DFT results

Task: estimate the GFN1-xTB (tight binding) result for HfZrTi2S8 (Pm) (-2.4% biaxial strain in the (001) plane) (remark: doubtful: it relaxed to a cell whose proportions differ from the given one's by over 8%).
Answer: volume 18 Å^3/atom

Q: What does MACE-MPA-0 (machine-learned potential) give for InAlN2 (Pmn21) (at 4.5 GPa) (remark: without LO-TO splitting)?
A: The maximum zone-center phonon frequency (no LO-TO splitting) is 734 cm^-1.

Task: estimate the AM05 result for MgMnO3 (R-3) (remark: not the ground state).
Answer: largest single-site spin moment (m_max) 2.771 μ_B
When it is measured, the ordered moment is 2.527 μB (for Mn, 3 K, powder neutron diffraction).

Task: estimate the PET-MAD-S 1.6 (machine-learned potential) result for Hf4CN3 (Cmmm, no. 65) (+3% uniaxial strain along [100]).
Answer: volume 12 Å^3/atom